Calculated properties

optB88-vdW predicts that Hf3Zn2In (P4/mmm) has a volume of 19.3 Å^3/atom.
MACE-MPA-0 (machine-learned potential) predicts that 3R delafossite YCuO2 (-1% biaxial strain in the (11-20) plane) has a volume of 15.7 Å^3/atom.
AM05 gives ScAgO (scandium silver oxide) (P4/nmm, no. 129) a volume of 15.4 Å^3/atom.
DFT-PBEsol gives CaCd2ZnTe4 (calcium cadmium zinc telluride) (R3m, no. 160) a volume of 34.4 Å^3/atom.
Measurements on SrSnO3 (Pnma) find a volume of 13.13 Å³/atom (diffraction). hybrid DFT (HSE06) gives SrSnO3 (strontium tin oxide) (Cmcm, no. 63) a volume of 13.2 Å^3/atom.
optB86b-vdW predicts that CdZn3O4 (cadmium zinc oxide) (P-4m2, no. 115) has a volume of 13.1 Å^3/atom.
rVV10 predicts that Sn2S3Se (P-1) has a volume of 25.0 Å^3/atom.
Experiment gives Fe (Fm-3m) at ambient pressure a volume of 11.58 Å³/atom (diffraction). DFT-PBEsol predicts that Fe (Fm-3m) (at 5 GPa) (remark: doubtful) has a volume of 9.7 Å^3/atom.
In the lab, NbB (Cmcm) shows a volume of 11.39 Å³/atom (diffraction). SCAN+rVV10 predicts that CrB-type NbB has a volume of 11.3 Å^3/atom.
DFT-PBEsol gives ZrTaSi (zirconium tantalum silicide) (Imma, no. 74) a volume of 17.5 Å^3/atom.
MS-B86bl predicts that HfMnAu4 (P4/mmm) has a volume of 17.4 Å^3/atom.
rSCAN gives LuMgNO (P4/mmm) (+2% biaxial strain in the (110) plane) a volume of 12.3 Å^3/atom.
LAK predicts that the Hf-Zn compound Hf3Zn (P4/mmm, no. 123) has a volume of 21.1 Å^3/atom.
DFT (LDA) predicts that SnBrI3 (P21, no. 4) has a volume of 41.0 Å^3/atom.
N12 gives TaSi2C3 (P3m1, no. 156) (+1% uniaxial strain along [0001]) a volume of 11.3 Å^3/atom.
DFT (LDA) predicts that CoAgTe4 (cobalt silver telluride) (P2/m, no. 10) (at 1 GPa) has a volume of 23.6 Å^3/atom.